DFT results

Mg2GeO4 (Pnma, #62) by SevenNet-0 (machine-learned potential) → heat of formation -2.36 eV per atom
CeTi2O6 (P-31m, #162) by r²SCAN+rVV10 → heat of formation -3.47 eV per atom [measured: CeTi2O6 (C2/m): formation enthalpy -2949 kJ/mol, or -3.396 eV/atom (298 K, oxide melt drop solution calorimetry)]
Ni3Fe5 (Cmmm, #65) by r²SCAN (remark: doubtful: it relaxed to a cell whose proportions differ from the given one's by over 8%) → heat of formation -0.04 eV per atom
HfTiGe (P-62m, #189) by BEEF-vdW (remark: doubtful: it includes the strain energy of another functional's geometry) → heat of formation -0.66 eV per atom
Ag2Cd3HgAl2S8 (Pm, #6) by r²SCAN → heat of formation -0.72 eV per atom
Cu10Zn8InSn (I4/mmm, #139) by r²SCAN+D3(BJ) → heat of formation -0.04 eV per atom
TaWGe (P-62m, #189) by AM05 (remark: doubtful: it includes the strain energy of another functional's geometry) → heat of formation -0.19 eV per atom
CoCuSn4 (R-3m, #166) by r²SCAN+rVV10 → heat of formation 0.02 eV per atom
InCrO3 (Pnma) by PBEsol (remark: not the ground state) → heat of formation -1.76 eV per atom
In4Se3S (P3m1, #156) by rev-vdW-DF2 → heat of formation -0.51 eV per atom
Ti2MoP2 (P4/mbm) by PET-OMAD-S (machine-learned potential) → heat of formation -1.09 eV per atom
V2Sn (I4/mmm, #139) by HSE06 (remark: doubtful: it includes the strain energy of another functional's geometry) → heat of formation -0.15 eV per atom
Co8Fe4SiGe3 (Pm-3m, #221) by PBEsol → heat of formation -0.24 eV per atom
HgGa2S2Se2 (C2) by optB86b-vdW → heat of formation -0.56 eV per atom
La2ZnCrO6 (R-3) by HSE06 (remark: doubtful: it includes the strain energy of another functional's geometry) → heat of formation -2.74 eV per atom
Ta3NbW4 (I4mm, #107) by WC (remark: doubtful: it includes the strain energy of another functional's geometry) → heat of formation -0.07 eV per atom
K2MnH6 (Fm-3m, #225) by r²SCAN+rVV10 → heat of formation -0.23 eV per atom
B4NP2As (Cm, #8) by PET-MAD-S 1.6 (machine-learned potential) → heat of formation -0.22 eV per atom
Mg8Ni5PdCu2 (P2/m, #10) by MACE-MPA-0 (machine-learned potential) → heat of formation -0.20 eV per atom
Ti3Ir2CuGaAl2 (Amm2, #38) by vdW-DF-C09 (remark: doubtful: it includes the strain energy of another functional's geometry) → heat of formation -0.68 eV per atom
BaPtGaSn2 (I4mm) by PET-MAD-S 1.6 (machine-learned potential) → heat of formation -0.76 eV per atom
In5N2As2Sb (Cm, #8) by r²SCAN+rVV10 → heat of formation -0.06 eV per atom
FePtPd6Ni8 (Cmmm, #65) by HSE06 (remark: doubtful: it includes the strain energy of another functional's geometry) → heat of formation -0.26 eV per atom
Ta3Mo3C4N2 (P2, #3) by PET-OMAD-S (machine-learned potential) → heat of formation -0.59 eV per atom